We ran PET-OMat-S (machine-learned potential) on Ga3PAsSb in Cm (remark: without LO-TO splitting) and found that its top zone-centre optical mode is 329 cm^-1.
As measured, GeFe2O4 (Fd-3m) has an ordered moment of 4.05 μB (for Fe, the largest amplitude of a modulated moment, at 1.8 K, by neutron diffraction, on a powder). We ran HSE06 on brunogeierite (GeFe2O4) (under 6 GPa) and found that its maximum local spin moment is 3.473 Bohr magnetons.
We ran PBEsol on rhombohedral AlInPAs in R3m (ε_biax = +2% in the (10-10) plane) and found that its calculated minimum direct band gap is 0.412 eV.
When tetragonal Mn2BaLiF11 in I4/mcm is calculated with PBE+U, the calculated band gap on the k-point mesh, which may exceed the true gap (0 if below 0.1 eV) is 2.51 eV.
When rhombohedral NbAlCd2S6 in R3 is calculated with MACE-MPA-0 (machine-learned potential), the elastic stiffness c11 is 106.6 GPa, the elastic stiffness c12 is 61.05 GPa, the elastic stiffness c13 is 36.18 GPa, the elastic stiffness c33 is 80.41 GPa and the elastic stiffness c44 is 2.85 GPa.
When monoclinic MoTi in C2/m is calculated with r2SCAN, the a-axis lattice constant is 9.253 Å, the length of lattice vector b is 2.645 Å, the c is 5.295 Å, the crystal density is 7.372 g cm⁻³, the mean distance to the closest neighbouring atom is 2.602 Å and the β angle of the conventional unit cell is 91.31 degrees.
As measured, unstrained HfO2 (monoclinic, P21/c) has a smallest direct gap of 5.61 eV (powder, 300 K, diffuse reflectance). We ran LDA on HfO2 in P42/nmc (+2.4% uniaxial strain along [001], other dimensions held) and found that its calculated minimum direct band gap is 4.536 eV.
When cubic caesium germanium bromide in Pm-3m is calculated with CHGNet 0.3.0 (machine-learned potential), the longitudinal wave velocity of the polycrystalline aggregate is 2.612 km/s, the speed of sound (shear waves, polycrystal) is 1.195 km/s and the θD from the mean sound velocity is 122.5 K.
We ran PBE on a 2D sheet of HfSrTe6 and found that its wavenumber of the lowest-lying optical phonon at the Brillouin zone centre (negative if imaginary) is 20.17 cm^-1.
When trigonal Al3InP2As2 in P3m1 is calculated with PET-OMAD-S (machine-learned potential), the volume is 22.8 Å³ per atom.
When Pb5STe4 in I4/mmm (+1% biaxial strain in the (001) plane) is calculated with GFN1-xTB (tight binding), the volume is 29.3 Å³ per atom.
We ran PBE on In2GaAlO4 in P-31m (-1.5% biaxial strain in the (0001) plane) and found that its relative change in the (0001) interplanar spacing is 0.323 %.
We ran SevenNet-l3i5 (machine-learned potential) on RhCu in P-6m2 and found that its wavenumber of the lowest-lying optical phonon at the Brillouin zone centre (negative if imaginary) is 105.3 cm^-1.
We ran PBE0 on rhombohedral RuLaBa2O6 in R-3 and found that its calculated Eg is 3.02 eV.
When Ba2SnTiO6 in Fm-3m (+2% biaxial strain in the (001) plane) is calculated with PBE, the energy difference ΔE with respect to the unstrained lattice is 8.929 meV atom⁻¹ and the average in-plane stress (σxx + σyy)/2 (tensile > 0) is 5.233 GPa.
We ran PBE on tetragonal NbCs3O8 in I-42m and found that its volume is 20.1 Å³ per atom.
When GeSi2C2Sn in P3m1 (+2.25% biaxial strain in the (0001) plane) is calculated with PBEsol, the calculated Eg is 0.00 eV.
When trigonal PbGe3 in P3m1 is calculated with PBEsol, the formation energy is 0.21 eV atom⁻¹.
We ran PBE on orthorhombic ordered Sc0.75In0.25N in Cmmm and found that its hole effective mass (harmonic mean over directions) is 0.432 m_0.
When trigonal AlIn2N3 in P-3m1 is calculated with PBEsol, the calculated Eg is 1.16 eV.
We ran PET-MAD-S 1.6+D3(BJ) (machine-learned potential) on Hf5S2Se8 in P3m1 and found that its volume is 24.5 Å³ per atom.
We ran LDA on monoclinic SnSi11 in C2 and found that its calculated Eg is 0.38 eV.
When monoclinic ZnCd3S2Se2 in Pm is calculated with PBEsol, the volume is 25.0 Å³ per atom.
When tetragonal Be2PbGe2 in P4/nmm is calculated with WC (remark: doubtful), the near-Fermi-level density of states (DOS, window half-width ≈ 0.2 eV) is 0.202 states/eV per atom.